First-principles data

crystal & symmetry & system & functional & result & measured \\
\hline
hexagonal zirconium nickel telluride (Zr$_6$NiTe$_2$) & P-62m & -1.6% biaxial strain in the (10-10) plane & LDA & density of states within about 0.2 eV of the Fermi level 0.621 states/eV per atom; energy relative to the unstrained cell 7.805 meV/atom; mean in-plane stress, positive in tension -3.911 GPa & - \\
γ-H$_2$CdO$_2$ & - & - & PBEsol & lattice constant a 6.577 Å; lattice constant b 10.04 Å; lattice constant c 3.433 Å; density 4.952 g/cm³; mean distance to the nearest neighbour 1.249 Å; β of the conventional cell 120.0 ° & b = 10.223 Å (X-ray diffraction, on the paper's own axes), density = 4814 kg/m³ (γ, 293 K) \\
BaSrTi2O6 & Pmm2 & - & PBEsol & lattice constant a 3.928 Å; lattice constant b 7.852 Å; lattice constant c 3.966 Å; density 5.656 g/cm³; mean distance to the nearest neighbour 2.080 Å; shortest distance from Ba to its first shell of neighbours 2.758 Å & - \\
orthorhombic zirconium manganese silicide (ZrMnSi$_2$) & Pmn2$_1$ & - & PET-OMat-S (machine-learned potential) & bulk modulus 137 GPa & - \\